{"compound": "MgLiCsTe2", "space_group": "I-4m2", "method": "GGA-PBEsol", "computed direct band gap [eV]": 2.477}
{"compound": "NaYS2", "space_group": "R-3m", "method": "PBE0-1/3", "computed direct band gap [eV]": 5.505}
{"compound": "K2NaLiTe2", "space_group": "P-4m2", "method": "AK13", "computed direct band gap [eV]": 5.272}
{"compound": "Bi2SrBaS5", "space_group": "Cm", "system": "[100]–[010] shear strain: +3.6%", "method": "HSE06", "computed direct band gap [eV]": 2.068}
{"compound": "LuTaO4 (lutetium orthotantalate)", "space_group": "P2/c", "system": "+2.4% [010] uniaxial strain", "method": "GGA-PBEsol", "computed direct band gap [eV]": 4.439}
{"compound": "Zn3S2Se", "space_group": "I-4m2", "system": "-1% biaxial strain in the (100) plane", "method": "BLYP+D3(BJ)", "computed direct band gap [eV]": 1.905}
{"compound": "NbInTlRbTe4", "space_group": "I222", "system": "with the lattice vectors of CsTlInNbTe4", "method": "r²SCAN", "computed direct band gap [eV]": 1.436}
{"compound": "BeS", "space_group": "P42/mnm", "system": "+0.5% uniaxial strain along [001]", "method": "LDA (VWN)", "computed direct band gap [eV]": 3.735}
{"compound": "MgSnN2 (magnesium tin nitride)", "space_group": "I-42d", "system": "+2% [100] uniaxial strain", "method": "GGA-PBEsol", "computed direct band gap [eV]": 1.003, "expt.": "unstrained MgSnN2 (alloy, Fm-3m): band gap = 2.3 eV"}
{"compound": "TiO2 (titania)", "space_group": "Pmn2_1", "system": "with the lattice vectors of HfO2", "method": "HSE06", "computed direct band gap [eV]": 3.591, "expt.": "unstrained TiO2 (anatase, I41/amd): smallest direct gap = 3.5 eV"}
{"compound": "TeS2 (tellurium disulfide)", "space_group": "R-3m", "system": "uniaxial ε_[11-20] = +3.6%, ε_⊥ = 0", "method": "HSE06+D3", "computed direct band gap [eV]": 1.045, "E_strained − E_unstrained [meV per atom]": 9.659, "σ_uniaxial (tensile > 0) [GPa]": 3.354}
{"compound": "ScSbO4", "space_group": "Cmmm", "method": "HSE06", "computed direct band gap [eV]": 3.378, "directionally averaged hole effective mass (harmonic mean) [m₀]": 1.628}
{"compound": "PdSrO3", "space_group": "P6_3mc", "method": "HSE06", "computed direct band gap [eV]": 3.668}
{"compound": "IrBiS", "space_group": "P213", "method": "SCAN", "computed direct band gap [eV]": 1.403}
{"compound": "Zn2TiO4 (dizinc titanate)", "space_group": "P-3m1", "method": "evGW0@r2SCAN", "computed direct band gap [eV]": 5.031, "expt.": "Zn2TiO4 (cubic inverse spinel, Fd-3m): optical gap = 3.56 eV (direct Tauc plot, phase assigned within multiphase powder, diffuse reflectance Tauc plot)"}
{"compound": "RbKCs2Te2", "space_group": "P-4m2", "method": "GGA-PBEsol", "computed direct band gap [eV]": 1.877}